Simulation summary

Q: What does SevenNet-0 (machine-learned potential) give for InAl₃AsSb₃ (R3m, no. 160)?
A: The mean atomic volume is 30.1 Å3/atom.

Q: What does PET-MAD-S 1.6 (machine-learned potential) give for Y₂Ag₃Pt₃P₂ (Fmm2, no. 42)?
A: The mean atomic volume is 18.5 Å3/atom.

Q: What does SCAN+rVV10 give for ScAlN2 (R-3m) (-2.4% uniaxial strain along [11-20])?
A: The mean atomic volume is 9.7 Å3/atom.

Q: What does LDA give for ZrTiSe2Te2 (P3m1)?
A: The mean atomic volume is 24.0 Å3/atom.

Task: estimate the r2SCAN result for Sr₃Cu₂O₅ (Immm, no. 71).
Answer: mean atomic volume 13.9 Å3/atom

Q: What does PBEsol give for In2BiSbO8 (Immm)?
A: The mean atomic volume is 12.9 Å3/atom.

Task: estimate the PBEsol result for Hg₇Se₆Te (R3m, no. 160) (under 1 GPa pressure).
Answer: mean atomic volume 29.1 Å3/atom

Task: estimate the HSE06+D3 result for ZrS₂Br₂ (C2/m, no. 12) (biaxial ε∥ = +1%, (001) plane).
Answer: mean atomic volume 27.6 Å3/atom

Task: estimate the HISS result for Ca₄Au (Pm3̄m, no. 221).
Answer: mean atomic volume 40.5 Å3/atom

Q: What does AM05 give for WNbCu3Al3 (P4mm)?
A: The mean atomic volume is 14.1 Å3/atom.

Q: What does r2SCAN give for AlB₂P₃ (P3m1, no. 156) (under 2.5 GPa pressure)?
A: The mean atomic volume is 14.1 Å3/atom.

Task: estimate the PBEsol result for Ti₃Al (I4/mmm, no. 139).
Answer: mean atomic volume 16.2 Å3/atom
Experiment gives Ti3Al (P63/mmc) a volume of 16.72 Å³/atom (300 K, diffraction).

Q: What does r2SCAN give for YScNb2Ge2 (P4mm)?
A: The mean atomic volume is 20.2 Å3/atom.

Q: What does r2SCAN+rVV10 give for Rb₂PbCd₂Se₄ (C2/m, no. 12) (+1% uniaxial strain parallel to [010])?
A: The mean atomic volume is 30.8 Å3/atom.

Task: estimate the SG4 result for orthorhombic LaTaO₄ (biaxial ε∥ = +1.5%, (100) plane).
Answer: mean atomic volume 13.8 Å3/atom
Measurements on unstrained LaTaO4 (Cmc21) find a volume of 13.70 Å³/atom (diffraction).

Q: What does r2SCAN give for RbK₄CuO₂Te (P4/mmm, no. 123)?
A: The mean atomic volume is 29.5 Å3/atom.